Relaxed structures from a DFT study of interstitial O in Sb2S3 (Pnma)

They can include metastable forms and reference structures, such as a clean host or a free molecule. Learned potentials proposed many of the starting structures, and made any amorphous part.

A periodic cell (OS72Sb48), relaxed in r2SCAN+rVV10 with forces of up to 0.11 eV/Å left:
121
Lattice="0 11.4668 -11.2231 0 -11.4668 -11.2231 -11.522 0 -11.2231" pbc="T T T"
Sb -11.468 3.168 -29.688
Sb -9.595 -1.173 -28.072
S -11.49 1.425 -26.99
S -7.669 1.427 -26.991
S -11.5 -2.289 -26.301
S -7.664 -2.291 -26.316
Sb -9.577 2.547 -25.759
S -9.582 -5.205 -25.535
S -9.595 6.258 -25.544
S -9.574 0.547 -24.194
S -5.753 0.543 -24.21
Sb -9.58 -3.19 -24.003
Sb -5.754 -3.195 -24.019
S -11.516 -8.022 -23.463
S -11.467 3.475 -23.397
S -7.652 3.47 -23.425
S -11.519 7.168 -22.754
S -11.494 -4.292 -22.746
S -7.661 -4.29 -22.745
S -7.682 7.178 -22.749
Sb -3.855 1.19 -22.458
Sb -11.432 1.191 -22.434
Sb -7.642 1.208 -22.436
Sb -9.561 -6.99 -21.7
Sb -9.537 4.596 -21.652
Sb -5.702 4.588 -21.668
S -9.573 -1.433 -21.378
S -5.743 -1.425 -21.381
S -1.905 -1.427 -21.397
S -9.618 9.987 -21.372
S -9.593 -9.207 -20.651
S -9.548 2.328 -20.66
S -5.741 2.316 -20.687
S -1.888 2.289 -20.727
Sb -11.49 -2.534 -20.111
Sb -7.657 -2.526 -20.113
Sb -3.822 -2.511 -20.12
Sb -7.678 8.905 -20.102
S -11.473 -6.263 -19.955
S -7.654 -6.265 -19.932
S -3.847 -6.224 -19.933
S -7.629 5.239 -19.888
S -3.792 5.207 -19.915
S -11.471 5.257 -19.912
S -11.501 -0.513 -18.593
S -7.663 -0.512 -18.58
S -3.824 -0.508 -18.582
S -0.001 -0.525 -18.588
S -7.672 10.943 -18.608
Sb -7.658 -8.297 -18.448
Sb -11.507 3.232 -18.405
Sb -7.633 3.213 -18.397
Sb -3.799 3.199 -18.357
S -9.586 -3.434 -17.831
S -5.74 -3.433 -17.825
S -1.921 -3.441 -17.799
S -9.596 8.029 -17.837
S -5.746 8.029 -17.846
S -9.579 -7.207 -17.163
S -1.91 -7.125 -17.155
S -5.751 -7.188 -17.143
S -9.558 4.298 -17.127
S -5.711 4.292 -17.102
S -1.88 4.284 -17.135
Sb -5.75 10.292 -16.855
Sb -9.593 -1.176 -16.828
Sb -5.755 -1.172 -16.833
Sb -1.91 -1.169 -16.826
Sb -11.512 -4.58 -16.083
Sb -7.669 -4.568 -16.064
Sb -3.833 -4.557 -16.06
Sb -0.007 -4.557 -16.061
Sb -7.678 6.905 -16.066
Sb -3.832 6.901 -16.075
S -3.847 -10.013 -15.786
S -7.627 1.447 -15.71
S -3.8 1.448 -15.745
S -11.518 -2.314 -15.104
S -7.67 -2.302 -15.082
S -3.834 -2.297 -15.056
S -3.829 9.171 -15.093
Sb -1.943 -8.872 -14.551
Sb -9.583 2.612 -14.563
Sb -5.763 -8.907 -14.531
Sb -1.88 2.553 -14.528
Sb -5.735 2.543 -14.433
S -5.76 -5.216 -14.307
S -1.902 -5.208 -14.305
S -1.91 6.249 -14.323
S -5.748 6.254 -14.319
S -9.927 0.358 -13.375
S -1.942 -10.909 -13.004
S -1.842 0.541 -12.959
S -5.561 0.494 -12.93
Sb -9.592 -3.189 -12.777
Sb -5.753 -3.189 -12.792
Sb -1.899 -3.186 -12.781
Sb -1.911 8.268 -12.8
O -8.522 -0.026 -12.717
S -7.748 3.203 -12.297
S -3.843 -8 -12.199
S -3.758 3.447 -12.177
S -3.822 -4.287 -11.533
S -3.831 7.179 -11.531
Sb -0.052 -10.299 -11.287
Sb -7.455 0.994 -11.214
Sb -3.681 1.184 -11.181
Sb -1.886 -6.895 -10.469
Sb -1.837 4.581 -10.481
Sb -5.685 4.563 -10.394
S -5.741 -1.49 -10.153
S -1.893 -1.453 -10.157
S -5.67 2.312 -9.401
S -1.842 2.346 -9.425
Sb -3.801 -2.556 -8.873
Sb 0.001 8.917 -8.889
S -3.824 -0.519 -7.383
Sb -3.831 3.199 -7.185
S -1.906 -3.441 -6.624
Sb -1.904 -1.178 -5.625
S -0.065 1.502 -4.584

A periodic cell (OS72Sb48, charge +2), relaxed in r2SCAN+rVV10:
121
Lattice="0 11.4668 -11.2231 0 -11.4668 -11.2231 -11.522 0 -11.2231" pbc="T T T"
Sb -11.511 3.221 -29.626
Sb -9.656 -1.131 -28.117
S -11.5 1.437 -26.997
S -7.648 1.403 -27.027
S -7.584 -2.237 -26.384
Sb -9.569 2.512 -25.745
S -9.653 6.288 -25.536
S -9.528 -5.123 -25.441
S -9.579 0.509 -24.199
S -5.738 0.515 -24.208
Sb -5.712 -3.153 -23.988
Sb -9.567 -3.074 -23.805
S -11.52 -8.002 -23.454
S -11.493 3.436 -23.465
S -7.656 3.441 -23.432
S -7.62 -4.257 -22.678
S -11.502 -4.152 -22.683
S -7.739 7.137 -22.744
Sb -11.488 1.19 -22.461
Sb -3.835 1.192 -22.46
Sb -7.657 1.176 -22.444
Sb -9.603 -6.881 -21.675
Sb -5.741 4.545 -21.7
Sb -9.551 4.556 -21.679
S -5.692 -1.421 -21.363
S -1.932 -1.42 -21.381
S -9.69 10.03 -21.409
S -9.506 -1.479 -21.299
S -9.597 -9.15 -20.691
S -9.587 2.291 -20.691
S -5.744 2.293 -20.691
S -1.908 2.321 -20.699
Sb -7.58 -2.586 -20.129
Sb -3.813 -2.545 -20.106
Sb -7.842 8.857 -20.109
S -11.509 -6.224 -19.924
S -7.671 -6.233 -19.929
S -3.814 -6.21 -19.949
S -7.662 5.211 -19.927
S -3.83 5.2 -19.923
S -11.496 5.25 -19.935
Sb -11.391 -2.574 -19.825
S -7.559 -0.542 -18.563
S -0.038 -0.541 -18.585
S -7.78 10.906 -18.605
S -11.316 -0.484 -18.491
S -3.795 -0.548 -18.55
Sb -7.669 -8.256 -18.428
Sb -11.505 3.247 -18.409
Sb -7.665 3.206 -18.386
Sb -3.828 3.195 -18.37
S -5.804 7.982 -17.955
S -9.553 -3.42 -17.83
S -5.694 -3.479 -17.739
S -1.901 -3.477 -17.729
S -9.656 8.006 -17.743
S -9.589 -7.176 -17.126
S -5.741 -7.166 -17.147
S -1.907 -7.144 -17.128
S -9.576 4.316 -17.119
S -5.748 4.291 -17.116
S -1.908 4.304 -17.117
Sb -5.665 -1.181 -16.809
Sb -1.89 -1.193 -16.756
Sb -9.371 -1.141 -16.792
Sb -5.874 10.184 -16.805
Sb -11.473 -4.583 -16.083
Sb -7.599 -4.605 -15.985
Sb -3.832 -4.6 -16.02
Sb -0.004 -4.552 -16.048
Sb -3.812 6.874 -15.961
Sb -7.764 6.843 -15.946
S -3.829 -10.062 -15.824
S -11.516 1.445 -15.781
S -7.678 1.445 -15.763
S -3.828 1.44 -15.771
S -11.516 -2.257 -15.113
S -3.846 9.177 -15.089
S -7.645 -2.324 -15.042
S -3.808 -2.339 -14.989
S -0.012 -2.309 -14.993
Sb -5.732 -8.962 -14.556
Sb -1.932 -8.945 -14.544
Sb -9.594 2.542 -14.488
Sb -5.747 2.531 -14.501
Sb -1.899 2.524 -14.501
S -5.745 6.256 -14.263
S -1.904 6.277 -14.307
S -5.758 -5.231 -14.235
S -1.895 -5.245 -14.234
S -1.916 -10.943 -12.992
S -9.595 0.526 -12.974
S -5.748 0.511 -12.969
S -1.912 0.501 -12.977
Sb -1.904 -3.169 -12.915
Sb -1.923 8.318 -12.765
Sb -9.604 -3.174 -12.736
Sb -5.764 -3.177 -12.701
S -3.828 -8.007 -12.219
S -7.672 3.439 -12.22
S -3.827 3.463 -12.237
S -3.818 -4.229 -11.493
S -3.817 7.197 -11.521
S -0.025 7.185 -11.52
Sb -3.837 1.203 -11.26
Sb -0.013 -10.262 -11.235
Sb -7.69 1.186 -11.219
Sb -1.917 -6.891 -10.476
Sb -5.754 4.568 -10.462
Sb -1.881 4.601 -10.476
S -5.873 -1.612 -10.079
S -2.128 -1.219 -9.637
S -5.753 2.315 -9.458
S -1.872 2.35 -9.49
Sb -0.048 8.905 -8.924
Sb -4.161 -2.936 -8.728
S -2.995 -0.142 -8.11
O -4.103 -1.204 -7.525
Sb -3.816 3.254 -7.206
S -1.881 -3.371 -6.64
Sb -1.661 -1.174 -5.522

A periodic cell (OS72Sb48, charge +3, atomic moments summing to 0.7 μB), relaxed in r2SCAN+rVV10:
121
Lattice="0 11.4668 -11.2231 0 -11.4668 -11.2231 -11.522 0 -11.2231" pbc="T T T"
Sb -11.444 3.149 -29.823
Sb -9.593 -1.19 -28.175
Sb -11.496 -4.632 -27.438
S -7.711 1.424 -27.047
S -7.585 -2.288 -26.491
Sb -9.629 2.533 -25.783
S -9.503 -5.224 -25.605
S -9.626 6.242 -25.571
S -5.739 0.514 -24.31
S -9.583 0.522 -24.219
Sb -5.74 -3.197 -24.069
Sb -9.598 -3.21 -23.996
S -7.646 3.44 -23.476
S -11.481 -4.379 -22.88
S -7.626 -4.311 -22.786
S -7.728 7.165 -22.777
Sb -7.617 1.118 -22.631
Sb -3.819 1.187 -22.526
Sb -11.347 1.353 -22.319
Sb -9.583 -6.89 -21.718
Sb -9.609 4.623 -21.709
Sb -5.794 4.561 -21.739
S -5.677 -1.437 -21.483
S -1.924 -1.446 -21.482
S -9.679 10.023 -21.471
S -9.507 -1.535 -21.395
S -9.581 2.297 -20.758
S -1.934 2.322 -20.761
S -9.661 -9.138 -20.672
S -5.725 2.321 -20.68
Sb -7.559 -2.588 -20.226
Sb -3.82 -2.562 -20.206
Sb -7.791 8.877 -20.203
S -7.674 -6.258 -19.957
S -3.859 -6.263 -19.964
S -11.505 5.215 -19.969
S -7.717 5.168 -19.958
S -3.826 5.237 -19.966
Sb -11.319 -2.593 -19.89
S -7.574 -0.538 -18.672
Sb -3.942 3.137 -18.651
S -7.779 10.934 -18.678
S -3.786 -0.563 -18.643
S -0.048 -0.563 -18.636
Sb -11.518 3.182 -18.458
Sb -7.691 -8.296 -18.442
Sb -7.683 3.161 -18.376
S -9.668 -3.356 -18.111
S -5.668 8.119 -18.123
S -5.719 -3.487 -17.878
S -9.646 7.989 -17.881
S -1.92 -3.528 -17.84
S -9.623 -7.232 -17.194
S -5.772 -7.208 -17.165
S -1.918 -7.226 -17.215
S -5.757 4.22 -17.196
S -1.931 4.262 -17.201
S -9.596 4.275 -17.139
Sb -5.733 -1.197 -16.96
Sb -9.531 -1.133 -16.909
Sb -5.786 10.331 -16.927
Sb -1.912 -1.246 -16.837
Sb -3.848 -4.636 -16.236
Sb -7.71 6.834 -16.06
Sb -3.812 6.926 -16.114
Sb -7.639 -4.653 -16.034
S -3.852 -10.043 -15.846
S -11.504 1.427 -15.832
S -7.655 1.424 -15.793
S -3.78 1.382 -15.712
S -0.056 1.393 -15.746
S -7.769 -2.296 -15.264
S -11.483 -2.249 -15.201
S -3.87 9.22 -15.214
S -3.807 -2.438 -15.085
S -0.035 -2.423 -15.075
Sb -1.918 2.895 -15.052
Sb -5.771 -8.906 -14.625
Sb -1.919 -8.94 -14.595
Sb -9.594 2.556 -14.58
S -1.921 -5.521 -14.509
Sb -5.725 2.509 -14.492
S -5.847 -5.232 -14.368
S -5.735 6.239 -14.373
S -1.922 6.325 -14.396
Sb -1.923 -3.497 -13.124
S -9.619 0.511 -13.051
S -1.926 -10.957 -13.044
S -5.807 0.498 -12.952
S -2.203 0.099 -12.893
Sb -9.622 -3.183 -12.829
Sb -5.767 -3.193 -12.784
Sb -1.925 8.366 -12.771
S -3.849 -8.009 -12.279
S -0.01 -8.016 -12.268
S -0.012 3.486 -12.259
S -3.822 3.335 -12.191
S -7.711 3.433 -12.24
S -3.873 -4.296 -11.621
S -1.374 -1.208 -11.569
S -3.81 7.159 -11.613
S -0.033 7.174 -11.606
Sb -0.021 -10.294 -11.317
Sb -7.743 1.147 -11.318
Sb -3.979 1.145 -11.075
Sb -1.935 -6.894 -10.564
Sb -1.944 4.541 -10.51
Sb -5.764 4.555 -10.487
O -2.157 -1.324 -10.27
S -5.853 -1.533 -10.183
S -5.82 2.298 -9.466
S -1.905 2.297 -9.448
Sb -0.022 8.909 -8.975
S -0.033 -6.241 -8.746
Sb -4.002 -2.569 -8.744
S -3.786 -0.444 -7.512
S -0.038 -0.443 -7.508
Sb -3.853 3.165 -7.249
S -1.908 -3.408 -6.681
Sb -1.908 -1.125 -5.706
Sb -0.023 -4.551 -4.863

A periodic cell (OS36Sb24, charge -2), relaxed in r2SCAN+rVV10 with forces of up to 0.25 eV/Å left:
61
Lattice="0 0 -11.2231 0 -11.4668 0 -11.522 0 0" pbc="T T T"
Sb -3.876 -10.274 -11.062
Sb -9.603 -6.922 -10.44
Sb -5.793 -6.901 -10.382
Sb -1.886 -6.901 -10.396
S -9.669 -1.527 -10.1
S -5.84 -1.473 -10.107
S -1.975 -1.467 -10.113
S -9.623 -9.148 -9.367
S -5.795 -9.144 -9.333
S -1.908 -9.138 -9.34
Sb -3.903 -2.566 -8.893
Sb -7.756 -2.634 -8.847
Sb -0.059 -2.625 -8.85
S -7.71 -6.248 -8.637
S -3.856 -6.216 -8.64
S -0.011 -6.232 -8.641
S -7.705 -0.539 -7.412
S -0.087 -0.529 -7.417
S -3.886 -0.541 -7.342
Sb -7.645 -8.332 -7.195
Sb -0.061 -8.312 -7.189
Sb -3.853 -8.201 -7.106
S -5.808 -3.483 -6.607
S -1.95 -3.473 -6.59
S -9.647 -3.434 -6.594
O -9.618 -10.095 -5.941
S -9.603 -7.113 -5.935
S -5.769 -7.113 -5.868
S -1.947 -7.103 -5.859
Sb -9.659 -0.727 -5.783
Sb -5.815 -1.239 -5.567
Sb -1.997 -1.214 -5.58
Sb -11.517 -4.474 -4.891
Sb -7.78 -4.478 -4.895
Sb -3.885 -4.618 -4.78
S -7.249 -10.072 -4.608
S -0.478 -10.045 -4.644
S -3.879 -9.992 -4.432
Sb -9.617 -9.105 -4.165
S -7.67 -2.289 -3.781
S -3.886 -2.307 -3.849
S -0.094 -2.301 -3.755
Sb -5.717 -8.872 -3.184
Sb -2.027 -8.863 -3.213
S -9.629 -5.193 -3.102
S -5.775 -5.225 -3.069
S -1.982 -5.218 -3.066
S -9.632 -10.993 -1.738
S -1.977 -10.903 -1.667
S -5.753 -10.91 -1.639
Sb -9.631 -3.171 -1.613
Sb -5.782 -3.225 -1.56
Sb -1.951 -3.209 -1.574
S -11.512 -8.002 -0.927
S -7.732 -8.007 -0.928
S -3.86 -8.02 -0.811
S -7.703 -4.295 -0.305
S -0.021 -4.289 -0.316
S -3.863 -4.317 -0.237
Sb -11.488 -10.313 -0.069
Sb -7.808 -10.318 -0.066

A periodic cell (OS36Sb24, charge -2), relaxed in r2SCAN+rVV10 with forces of up to 0.16 eV/Å left:
61
Lattice="0 0 -11.2231 0 -11.4668 0 -11.522 0 0" pbc="T T T"
Sb -3.801 -10.213 -11.192
Sb -0.004 -10.223 -11.22
Sb -5.832 -6.954 -10.53
Sb -9.632 -6.949 -10.482
S -5.92 -1.34 -10.416
Sb -1.952 -6.622 -10.269
S -9.587 -1.343 -10.267
S -1.936 -1.316 -10.066
O -2.004 -4.188 -10.032
S -5.792 -9.196 -9.468
S -1.953 -9.093 -9.47
S -9.63 -9.187 -9.439
Sb -7.647 -2.434 -9.071
Sb -3.487 -3.051 -8.982
Sb -11.431 -2.507 -8.905
S -7.709 -6.237 -8.717
S -3.897 -6.249 -8.651
S -0.01 -6.243 -8.646
S -3.914 -0.568 -7.471
S -7.668 -0.513 -7.451
S -11.492 -0.454 -7.448
Sb -7.685 -8.264 -7.198
Sb -0.001 -8.333 -7.181
Sb -3.829 -8.336 -7.133
S -1.925 -3.374 -6.855
S -9.642 -3.429 -6.684
S -5.747 -3.462 -6.637
S -9.62 -7.181 -5.95
S -5.757 -7.171 -5.936
S -1.92 -7.21 -5.926
Sb -2.038 -1.115 -5.8
Sb -5.715 -1.147 -5.749
Sb -9.664 -1.204 -5.64
Sb -7.571 -4.493 -5.044
Sb -0.015 -4.581 -4.704
Sb -3.763 -4.543 -4.663
S -7.731 -10.009 -4.576
S -3.886 -9.97 -4.542
S -0.06 -10.004 -4.543
S -7.736 -2.291 -3.974
S -0.073 -2.253 -3.95
S -3.767 -2.197 -3.942
Sb -9.644 -8.925 -3.283
Sb -5.829 -8.876 -3.277
Sb -1.957 -8.875 -3.25
S -9.633 -5.194 -3.161
S -5.76 -5.108 -3.188
S -1.903 -5.213 -2.977
S -9.625 -10.942 -1.783
S -5.782 -10.909 -1.792
S -1.942 -10.914 -1.75
Sb -9.598 -3.137 -1.699
Sb -5.87 -2.986 -1.551
S -11.505 -8.003 -1.033
S -7.706 -8.019 -1.007
S -3.906 -8 -1.042
Sb -1.906 -3.355 -0.738
S -7.718 -4.254 -0.477
S -4.301 -4.347 -0.282
S -11.137 -4.329 -0.191
Sb -7.629 -10.377 -0.027

A periodic cell (OS36Sb24), relaxed in r2SCAN+rVV10 with forces of up to 0.38 eV/Å left:
61
Lattice="0 0 -11.2231 0 -11.4668 0 -11.522 0 0" pbc="T T T"
Sb -7.683 -10.303 -11.163
Sb -3.869 -10.268 -11.201
Sb -0.043 -10.264 -11.204
Sb -9.582 -6.891 -10.508
Sb -1.882 -6.864 -10.465
Sb -5.747 -6.866 -10.439
S -1.911 -1.413 -10.154
S -9.594 -1.457 -10.128
S -5.755 -1.426 -10.15
S -5.752 -9.163 -9.498
S -1.926 -9.132 -9.456
S -9.605 -9.124 -9.431
Sb -7.666 -2.558 -8.886
Sb -11.519 -2.548 -8.888
Sb -3.824 -2.525 -8.908
S -7.668 -6.239 -8.699
S -3.86 -6.233 -8.705
S -0.004 -6.132 -8.737
S -7.65 -0.551 -7.359
S -3.814 -0.519 -7.351
Sb -11.477 -8.215 -7.318
S -11.504 -0.532 -7.345
Sb -7.653 -8.255 -7.19
Sb -3.866 -8.254 -7.173
S -9.573 -3.508 -6.621
S -5.728 -3.467 -6.593
S -1.894 -3.452 -6.594
S -9.572 -7.262 -5.902
S -1.96 -7.214 -5.937
S -5.765 -7.147 -5.886
Sb -9.595 -1.242 -5.605
Sb -5.762 -1.208 -5.603
Sb -1.914 -1.168 -5.627
S -0.518 -9.65 -4.995
Sb -11.468 -4.595 -4.847
Sb -7.628 -4.598 -4.842
Sb -3.796 -4.558 -4.848
S -7.591 -10.102 -4.531
S -3.933 -9.976 -4.472
O -10.748 -10.499 -4.381
S -11.473 -2.339 -3.848
S -7.642 -2.334 -3.846
S -3.82 -2.31 -3.831
Sb -9.538 -9.177 -3.293
Sb -5.812 -8.894 -3.24
Sb -2.109 -8.785 -3.205
S -9.561 -5.251 -3.089
S -5.72 -5.223 -3.081
S -1.885 -5.206 -3.084
S -1.87 -10.877 -1.81
S -9.576 -11.052 -1.658
S -5.784 -10.922 -1.698
Sb -9.56 -3.22 -1.586
Sb -5.725 -3.2 -1.581
Sb -1.882 -3.184 -1.587
S -7.747 -8.058 -1.003
S -11.516 -7.998 -0.963
S -3.874 -8.007 -0.964
S -11.484 -4.281 -0.304
S -7.637 -4.301 -0.297
S -3.794 -4.276 -0.296

A periodic cell (OS36Sb24), relaxed in r2SCAN+rVV10 with forces of up to 0.44 eV/Å left:
61
Lattice="0 0 -11.2231 0 -11.4668 0 -11.522 0 0" pbc="T T T"
Sb -9.559 -6.914 -10.506
Sb -5.732 -6.932 -10.508
Sb -1.887 -6.946 -10.523
S -9.589 -1.443 -10.172
S -5.74 -1.443 -10.165
S -1.911 -1.447 -10.151
S -5.739 -9.204 -9.524
S -1.892 -9.21 -9.523
S -9.605 -9.144 -9.429
Sb -11.497 -2.53 -8.87
Sb -7.667 -2.533 -8.884
Sb -3.822 -2.543 -8.883
S -7.617 -6.276 -8.753
S -11.467 -6.2 -8.798
S -3.765 -6.307 -8.718
S -11.491 -0.494 -7.385
S -7.657 -0.503 -7.394
S -3.81 -0.527 -7.371
Sb -3.915 -8.369 -7.286
Sb -7.606 -8.312 -7.244
Sb -11.356 -8.128 -7.199
S -9.554 -3.401 -6.63
S -5.743 -3.412 -6.623
S -1.866 -3.414 -6.612
O -1.001 -6.78 -6.06
S -9.432 -7.16 -5.967
S -5.73 -7.232 -5.954
Sb -5.737 -1.162 -5.61
Sb -1.889 -1.153 -5.612
Sb -9.566 -1.138 -5.642
S -2.449 -7.304 -5.487
Sb -11.468 -4.493 -4.84
Sb -7.63 -4.532 -4.846
Sb -3.804 -4.509 -4.833
S -7.696 -10.061 -4.576
S -0.016 -9.924 -4.619
S -3.867 -10.108 -4.498
S -7.646 -2.268 -3.874
S -3.812 -2.222 -3.854
S -11.48 -2.226 -3.836
Sb -5.785 -8.983 -3.295
Sb -9.602 -8.943 -3.293
Sb -1.946 -8.988 -3.231
S -9.537 -5.2 -3.095
S -5.715 -5.203 -3.1
S -1.879 -5.175 -3.113
S -9.583 -10.971 -1.794
S -5.765 -10.991 -1.76
S -1.858 -11.053 -1.734
Sb -9.535 -3.19 -1.569
Sb -1.863 -3.169 -1.568
Sb -5.701 -3.196 -1.548
S -11.47 -8.065 -1.004
S -7.655 -8.059 -1.005
S -3.819 -8.078 -1.025
S -11.461 -4.28 -0.33
S -7.611 -4.302 -0.3
S -3.775 -4.302 -0.306
Sb -11.494 -10.333 -0.001
Sb -7.642 -10.336 -0.039
Sb -3.772 -10.34 -0.001

A periodic cell (OS72Sb48, charge +4), relaxed in r2SCAN+rVV10 with forces of up to 0.13 eV/Å left:
121
Lattice="0 11.4668 -11.2231 0 -11.4668 -11.2231 -11.522 0 -11.2231" pbc="T T T"
Sb -11.438 3.172 -29.822
Sb -9.563 -1.165 -28.172
Sb -11.468 -4.626 -27.417
S -7.71 1.433 -27.039
S -7.568 -2.279 -26.48
Sb -9.643 2.536 -25.765
S -9.472 -5.229 -25.569
S -9.629 6.246 -25.558
S -5.724 0.507 -24.303
S -9.565 0.514 -24.217
Sb -9.59 -3.192 -23.993
Sb -5.729 -3.191 -24.035
S -7.647 3.434 -23.47
S -11.489 -4.332 -22.879
S -7.736 7.173 -22.756
S -7.609 -4.295 -22.747
Sb -7.606 1.11 -22.635
Sb -3.825 1.204 -22.507
Sb -11.335 1.311 -22.292
Sb -9.577 -6.883 -21.713
Sb -9.615 4.603 -21.706
Sb -5.806 4.563 -21.74
S -5.662 -1.434 -21.462
S -1.922 -1.449 -21.465
S -9.698 10.029 -21.453
S -9.493 -1.537 -21.37
S -9.6 2.263 -20.756
S -9.653 -9.126 -20.662
S -5.729 2.333 -20.675
S -1.937 2.344 -20.746
Sb -7.547 -2.609 -20.235
Sb -3.81 -2.572 -20.195
Sb -7.808 8.854 -20.227
S -7.647 -6.277 -19.964
S -3.846 -6.28 -19.969
S -11.516 5.196 -19.97
S -7.747 5.158 -19.966
S -3.836 5.262 -19.965
Sb -11.321 -2.602 -19.89
S -7.554 -0.545 -18.653
S -7.807 10.922 -18.659
S -3.78 -0.561 -18.632
S -0.057 -0.563 -18.625
Sb -3.944 3.17 -18.637
Sb -7.681 -8.294 -18.408
Sb -7.696 3.162 -18.357
S -9.675 -3.355 -18.098
S -5.663 8.117 -18.112
S -5.677 -3.473 -17.799
S -1.916 -3.53 -17.791
S -9.673 7.991 -17.819
S -9.601 -7.214 -17.198
S -1.921 -7.203 -17.194
S -5.783 4.248 -17.199
S -1.93 4.291 -17.203
S -5.753 -7.188 -17.148
S -9.607 4.287 -17.126
Sb -5.769 -1.151 -16.966
Sb -1.903 -1.217 -16.871
Sb -9.572 -1.144 -16.872
Sb -5.77 10.324 -16.89
Sb -3.851 -4.639 -16.162
Sb -3.795 6.928 -16.107
Sb -7.653 -4.634 -16.012
Sb -7.677 6.823 -16.014
S -3.851 -10.043 -15.838
S -11.518 1.428 -15.824
S -7.666 1.438 -15.794
S -0.062 1.415 -15.758
S -3.8 1.411 -15.744
S -7.784 -2.278 -15.242
S -11.481 -2.241 -15.204
S -3.871 9.231 -15.213
Sb -1.929 2.913 -15.062
S -0.086 -2.469 -14.953
S -3.721 -2.471 -14.923
Sb -1.928 -8.955 -14.568
Sb -5.77 -8.909 -14.607
Sb -9.609 2.557 -14.573
Sb -5.734 2.525 -14.496
S -1.922 -5.535 -14.448
S -1.918 6.334 -14.386
S -5.867 -5.223 -14.333
S -5.719 6.245 -14.344
Sb -1.915 -3.506 -13.163
S -2.305 0.05 -13.08
S -1.924 -10.956 -13.02
S -9.634 0.512 -13.047
S -5.827 0.5 -12.958
Sb -9.63 -3.185 -12.811
Sb -5.763 -3.163 -12.786
Sb -1.919 8.359 -12.743
S -3.852 -7.998 -12.264
S -0.012 -8.002 -12.262
S -0.032 3.408 -12.26
S -3.824 3.319 -12.201
S -7.724 3.435 -12.229
S -1.388 -1.233 -11.862
S -3.837 -4.223 -11.623
S -3.8 7.15 -11.586
S -0.037 7.16 -11.58
Sb -0.022 -10.272 -11.299
Sb -7.758 1.138 -11.326
Sb -4.014 1.148 -11.068
Sb -1.926 -6.867 -10.543
O -2.061 -1.422 -10.536
Sb -5.753 4.546 -10.49
Sb -1.944 4.507 -10.501
S -5.879 -1.527 -10.15
S -5.802 2.27 -9.484
S -1.897 2.261 -9.45
Sb -0.029 8.894 -8.969
S -0.029 -6.209 -8.737
Sb -4.023 -2.581 -8.711
S -3.779 -0.442 -7.518
S -0.052 -0.445 -7.518
Sb -3.848 3.171 -7.217
Sb -0.002 3.182 -7.205
S -1.916 -3.413 -6.677
Sb -1.911 -1.115 -5.725
Sb -0.022 -4.548 -4.861

A periodic cell (OS36Sb24, charge +4), relaxed in r2SCAN+rVV10 with forces of up to 0.24 eV/Å left:
61
Lattice="0 0 -11.2231 0 -11.4668 0 -11.522 0 0" pbc="T T T"
Sb -9.464 -6.975 -10.557
Sb -5.652 -6.944 -10.558
Sb -1.778 -6.782 -10.533
S -5.943 -1.676 -10.063
S -9.704 -1.61 -10.091
S -2.777 -0.658 -9.971
S -5.517 -9.287 -9.623
S -1.926 -9.081 -9.637
S -9.545 -9.227 -9.496
Sb -7.834 -2.815 -8.916
S -7.54 -6.385 -8.774
S -11.461 -6.258 -8.761
S -3.787 -6.167 -8.766
Sb -4.176 -2.877 -8.714
Sb -11.5 -2.65 -8.529
S -3.155 -11.434 -8.149
O -4.163 -1.076 -7.52
S -7.777 -0.645 -7.444
S -0.063 -0.5 -7.33
Sb -11.465 -8.27 -7.23
Sb -7.602 -8.344 -7.192
Sb -3.761 -8.142 -7.185
S -5.728 -3.51 -6.77
S -9.85 -3.423 -6.757
S -2.015 -3.487 -6.512
S -9.521 -7.255 -5.976
S -5.719 -7.183 -5.887
S -1.82 -7.135 -5.884
Sb -5.985 -1.252 -5.673
Sb -9.644 -1.08 -5.733
Sb -1.884 -1.33 -5.299
Sb -0.077 -4.651 -4.812
Sb -3.868 -4.63 -4.77
S -3.8 -10.045 -4.688
S -7.617 -10.158 -4.576
S -11.487 -10.09 -4.593
Sb -7.73 -4.737 -4.619
S -7.7 -2.295 -4.07
S -0.061 -2.292 -3.858
S -3.909 -2.361 -3.778
Sb -5.697 -8.951 -3.44
Sb -1.89 -8.926 -3.419
Sb -9.557 -9.026 -3.301
S -9.642 -5.131 -3.05
S -5.858 -5.216 -2.992
S -1.954 -5.239 -3.048
S -9.541 -11.013 -1.754
S -1.91 -10.948 -1.813
S -5.588 -10.976 -1.734
Sb -1.976 -3.166 -1.649
Sb -5.838 -3.117 -1.447
Sb -9.655 -3.088 -1.277
S -3.765 -7.835 -1.237
S -7.612 -8.093 -1.009
S -11.437 -8.027 -1.05
Sb -3.727 -10.047 -0.26
S -0.08 -4.266 -0.304
S -3.885 -4.192 -0.299
S -7.74 -4.364 -0.242
Sb -7.601 -10.356 -0.014
Sb -11.435 -10.27 -0.017
